{"formula": "tetragonal PtAu₄", "sg": "I4/m, tetragonal", "case": "(100) plane strained biaxially by -1.5%", "xc": "HSE06", "volume [Å³ per atom]": 16.9}
{"formula": "monoclinic SrAl₂O₄", "sg": "C2, monoclinic", "case": "(010) plane strained biaxially by -0.75%", "xc": "r2SCAN", "volume [Å³ per atom]": 13.7, "experimental value": "unstrained SrAl2O4 (P21): volume = 13.71 Å³/atom (diffraction)"}
{"formula": "monoclinic GaTe", "sg": "Cm, monoclinic", "xc": "PET-OMAD-S+D3(BJ) (machine-learned potential)", "volume [Å³ per atom]": 27.8, "experimental value": "GaTe (C2/m): volume = 29.94 Å³/atom (diffraction)"}
{"formula": "orthorhombic Ta₂Ti₂CN", "sg": "Imm2, orthorhombic", "xc": "PET-OMat-S (machine-learned potential)", "volume [Å³ per atom]": 13.6}
{"formula": "orthorhombic InGaAl₂P₄", "sg": "Amm2, orthorhombic", "case": "(001) plane strained biaxially by -0.5%", "xc": "PET-OMAD-S (machine-learned potential)", "volume [Å³ per atom]": 21.4}
{"formula": "PdNiP", "sg": "P-62m", "xc": "HSEsol", "volume [Å³ per atom]": 11.9}
{"formula": "Ba2Ni2In", "sg": "R-3m", "xc": "HSE06", "volume [Å³ per atom]": 34.0}
{"formula": "monoclinic Pb₄Se₂TeS", "sg": "Cm, monoclinic", "xc": "LDA", "volume [Å³ per atom]": 27.6}
{"formula": "tetragonal V₂In", "sg": "I4/mmm, tetragonal", "case": "[001] axis strained uniaxially by -1.5%", "xc": "HSE06", "volume [Å³ per atom]": 15.6}
{"formula": "ZnHg4Te5", "sg": "R3m", "xc": "HSE06", "volume [Å³ per atom]": 34.0}
{"formula": "rhombohedral GeSi₈C", "sg": "R3m, rhombohedral", "case": "pressure: 16 GPa", "xc": "LDA", "volume [Å³ per atom]": 15.7}
{"formula": "tetragonal Li₅Cu₃", "sg": "P4/mmm, tetragonal", "xc": "PET-OMAD-S (machine-learned potential)", "volume [Å³ per atom]": 13.7}
{"formula": "trigonal Ge₂As₂Te₅", "sg": "P3̄m1, trigonal", "case": "[112̄0] axis strained uniaxially by -0.75%", "xc": "LDA", "volume [Å³ per atom]": 26.4}
{"formula": "rhombohedral BaZnNiGa", "sg": "R3m, rhombohedral", "xc": "GAM", "volume [Å³ per atom]": 24.9}
{"formula": "orthorhombic N", "sg": "C222₁, orthorhombic", "case": "pressure: 2 GPa", "xc": "rVV10", "remark": "doubtful: two programs disagree under rVV10", "volume [Å³ per atom]": 15.9}
{"formula": "zincblende ZnSe", "xc": "r2SCAN", "volume [Å³ per atom]": 22.7, "experimental value": "volume = 22.55 Å³/atom (diffraction)"}
{"formula": "zincblende BeO", "case": "pressure: 8 GPa", "xc": "PBEsol", "volume [Å³ per atom]": 6.6, "experimental value": "BeO (P63mc) at ambient pressure: volume = 6.90 Å³/atom (diffraction)"}
{"formula": "B5N2Sb2As", "sg": "Cm", "xc": "PBEsol", "volume [Å³ per atom]": 11.5}
{"formula": "rhombohedral Sc₂PbZrO₆", "sg": "R3, rhombohedral", "xc": "SevenNet-0 (machine-learned potential)", "volume [Å³ per atom]": 13.4}
{"formula": "FeNi2Se4", "sg": "C2/m", "xc": "PBEsol", "remark": "doubtful: it relaxed to a cell whose proportions differ from the given one's by over 8%", "volume [Å³ per atom]": 15.6}
{"formula": "tetragonal K₂ZrBr₅I", "sg": "I4mm, tetragonal", "xc": "PBEsol", "volume [Å³ per atom]": 34.4}
{"formula": "Pd2Ga2Ge", "sg": "P-3m1", "xc": "r2SCAN+D3(BJ)-ATM", "volume [Å³ per atom]": 16.3}
{"formula": "trigonal Pb₃SSe₂", "sg": "P3̄m1, trigonal", "xc": "PBEsol", "volume [Å³ per atom]": 27.5}
{"formula": "tetragonal Ta₂Pb", "sg": "I4/mmm, tetragonal", "xc": "PET-OMat-S (machine-learned potential)", "volume [Å³ per atom]": 20.2}